DFT results

HSE run on Zr3CN [R3m], neutral nitrogen vacancy (V_N), 35 atoms per supercell, pure elements as reference (remark: doubtful: it includes the strain energy of another functional's geometry) finished: defect formation energy = 3.57 eV
DD-r²SCANH run on ordered AlP0.75As0.25 [Pmm2], neutral aluminum vacancy (V_Al) (next to 4 P), 32 atoms per supercell finished: calculated gap between filled and empty levels = 0.945 eV, net spin moment of the cell = 3 μB, largest spin moment on one atom = 0.413 μB
HSE run on CoPTe [P21/c], (010) facet, 11.5 Å thick film finished: electron affinity = 4.58 eV
r²SCAN run on CdZn2S2Se [R3m], (11-20) surface, 3.9 Å film finished: ionization potential = 6.35 eV
BLYP run on kagome-staircase nickel orthovanadate finished: largest spin moment on one atom = 1.520 μB [measured: ordered moment = 2.4 μB (single crystal, for Ni, 0.1 K, single-crystal neutron diffraction)]
r²SCAN run on YRh2B2C [I4/mmm], (100) surface, 3.7 Å film finished: surface energy = 1.98 J/m²
mBEEF run on barium cuprate [P3121], neutral helium interstitial defect (He_i), 36 atoms per supercell finished: density of states within about 0.4 eV of the Fermi level = 0.487 states/eV per atom
r²SCAN run on Cd3Zn2SeTe2S2 [Pm] finished: calculated band gap = 0.95 eV